Computed values

We ran a learned potential, at 300 K with vibrations, on a structure that the potential relaxed and DFT didn't on Si2 Ta1 (No. 180) and found that its volume at 300 K with vibrations by a learned potential is 14.50 Å³ per atom. As measured, Si2 Ta1 (P6222) has a volume of 14.47 Å³/atom (diffraction).